avogadrite (KBF4): calculated and measured properties

Formation energy
- calculated, PBEsol: -3.052 eV/atom
- calculated, HSE06: -3.173 eV/atom
- calculated, r2SCAN: -3.254 eV/atom
- calculated, PET-MAD-S 1.6+D3(BJ) (machine-learned potential): -3.299 eV/atom
- calculated, PET-MAD-S 1.6 (machine-learned potential): -3.281 eV/atom
- calculated, r2SCAN+rVV10: -3.286 eV/atom
- expt.: -1881.5 kJ/mol, or -3.2501 eV/atom (formation enthalpy, 298 K)
- expt.: -1884 kJ/mol, or -3.254 eV/atom (formation enthalpy, 298 K, solution calorimetry in hydrofluoric acid)
- expt.: -1884 kJ/mol, or -3.255 eV/atom (formation enthalpy, 298 K, Kubaschewski's thermochemical tables)
- expt.: -1887 kJ/mol, or -3.26 eV/atom (formation enthalpy, single crystal, 298 K, reaction calorimetry)

Volume
- calculated, HSE06: 14.31 Å³/atom
- calculated, PET-MAD-S 1.6+D3(BJ) (machine-learned potential): 13.11 Å³/atom
- calculated, r2SCAN+rVV10: 12.93 Å³/atom
- calculated, r2SCAN: 13.42 Å³/atom
- calculated, PBEsol: 13.83 Å³/atom
- calculated, PET-MAD-S 1.6 (machine-learned potential): 13.36 Å³/atom
- expt.: 11.61 Å³/atom (diffraction)

Density
- calculated, r2SCAN+rVV10: 2.69 g/cm³
- calculated, HSE06: 2.435 g/cm³
- calculated, r2SCAN: 2.6 g/cm³
- expt.: 2.51 g/cm³
- expt.: 2.505 g/cm³ (orthorhombic, 298 K)
- expt.: 2.498 g/cm³ (orthorhombic, 293 K)